orthorhombic Tl2Ba2CuO6 (Cmce): calculated and measured properties

Volume. Calculations give 16.06 Å³/atom with DFT-r2SCAN, 16.61 Å³/atom with PBE+D3, 16.15 Å³/atom with r²SCAN+U, 16.01 Å³/atom with PET-MAD-S 1.6 (machine-learned potential) and 16.67 Å³/atom with DFT-PBE. Measurements give 15.87 Å³/atom (diffraction).